Crystal & Symmetry & Case & experimental value & Functional & Remark & Result \\
\hline
Sc4TiCd5 & P4/mmm & - & - & PBEsol+SOC & - & density of states within about 0.2 eV of the Fermi energy 1.045 states/eV per atom; highest spin magnetic moment among all atomic sites 0.682 μB; maximum absolute site-resolved orbital moment m_orb 0.008 μB \\
Ti5TaSiC3 & P3m1 & - & - & MN15-L & - & density of states within about 0.2 eV of the Fermi energy 0.625 states/eV per atom \\
Rb3MnO4 & I-42m & - & - & TPSS & doubtful: it includes the strain energy of another functional's geometry & E_form -1.62 eV/atom \\
Mn2GeAl & P4/mmm & - & - & optB86b-vdW & - & density of states within about 0.2 eV of the Fermi energy 1.080 states/eV per atom; avg. Fermi velocity vF 2.337 10⁵ m/s; degree of spin polarisation around EF -80.29 %; highest spin magnetic moment among all atomic sites 1.305 μB \\
ZrFePd2 & I4/mmm & - & - & DFT-HSE06 & - & E_form -0.66 eV/atom \\
TaVMo & Imma & under +1.2% shear between [010] and [001] & - & DFT-HSE06 & - & calculated band gap 0.00 eV \\
C10H22MnN4O16P4 & P-1 & under 2.5 GPa pressure & - & rVV10 & - & magnetic moment per atom 0.09 μB/atom \\
Ta2MnAu9 & P4/mmm & - & - & optPBE-vdW & - & E_form 0.18 eV/atom \\
Cd3S2Se & P6_3mc & - & - & DFT-r2SCAN & - & E_form -0.78 eV/atom \\
C16H10ZnN4O2 & P-1 & uniaxial [100] strain of +1.2% & - & GAM & doubtful & hole eff. mass (directional harmonic avg.) 4.906 m_0 \\
MgCd5S4Te2 & P3m1 & - & - & DFT-HSE06 & - & E_form -0.75 eV/atom \\
GeNiSi & Pnma & - & - & DFT-r2SCAN & - & E_form -0.07 eV/atom \\
Zr4W & I4/m & - & - & DFT-HSE06 & - & V/N 21.8 A^3/atom \\
Zr4Ru & R-3m & - & - & DFT-PBEsol & - & V/N 19.8 A^3/atom \\
B2 PtAl & Pm-3m & - & - & PET-MAD-S 1.6 (machine-learned potential) & - & V/N 14.5 A^3/atom \\
fcc Ir & Fm-3m & +3% biaxial strain in the (110) plane & unstrained Ir (Fm-3m): volume = 14.15 Å³/atom (diffraction) & DFT-r2SCAN & - & V/N 14.9 A^3/atom \\
ZnHgSe2 & P21/m & - & - & rev-vdW-DF2 & - & average electron effective mass 0.08 m_0 \\
Ta2Ru4NiPt & P4/mmm & - & - & DFT-r2SCAN & - & theoretical density 14.81 g cm⁻³; mean distance to the closest neighbouring atom 2.691 Å; a-axis lattice constant 3.887 Å; length of lattice vector c 7.566 Å; average distance from the Pt site to its 12 nearest neighbors 2.751 Å \\
C6H8FNS2 & P4_1 & - & - & HSEsol & - & calculated band gap 4.80 eV \\
Sc6LuGaO & F-43m & - & - & DFT-PBEsol & - & density of states within about 0.2 eV of the Fermi energy 0.899 states/eV per atom \\
C5H5ClIN & P21/m & - & - & rVV10 & - & E_form -0.19 eV/atom \\
RuCo2AlC & P4/mmm & - & - & DFT-PBEsol & - & a-axis lattice constant 3.705 Å; length of lattice vector c 3.954 Å; theoretical density 7.890 g cm⁻³; mean distance to the closest neighbouring atom 2.031 Å \\
Ba3MnBi2O9 & P-3m1 & - & - & HSEsol & - & V/N 14.3 A^3/atom \\
NaAu3ZrTe4 & P-42m & - & - & DFT-r2SCAN & - & V/N 30.6 A^3/atom \\
MnGe2SeTe2 & Immm & - & - & TM & not the ground state & magnetic moment per atom 0.83 μB/atom \\
Fe6Co2MnNi & I4mm & ordered, space group I4mm, 57% unlike pairs & - & DFT-PBEsol & - & V/N 10.9 A^3/atom \\
Sr3Pb5O8 & Cm & - & - & DFT-HSE06 & - & a-axis lattice constant 10.62 Å; cell length b 9.993 Å; length of lattice vector c 7.618 Å; theoretical density 8.072 g cm⁻³; mean distance to the closest neighbouring atom 2.309 Å; conventional unit-cell parameter β 133.4 ° \\
FeCu2Al4 & R-3m & ordered, space group R-3m, 50% unlike pairs & - & PET-OMat-S (machine-learned potential) & - & incompressibility 112 GPa \\
auric chloride (AuCl3) & P2_1/c & (001) in-plane biaxial strain of +1% & - & rev-vdW-DF2 & - & average electron effective mass 1.77 m_0 \\
KTaN2 & Fd-3m & - & KTaN2 (Pbca): band gap = 2.5 eV (powder, diffuse reflectance) & r²SCAN0 & - & calculated band gap 3.30 eV \\
CuAlS2 & R-3m & - & CuAlS2 (I-42d): volume = 18.57 Å³/atom (diffraction) & DFT-r2SCAN & - & V/N 18.5 A^3/atom \\
TmMn2Ge2 & I4/mmm & (110) in-plane biaxial strain of +3% & - & DFT-HSE06 & - & calculated band gap 0.00 eV \\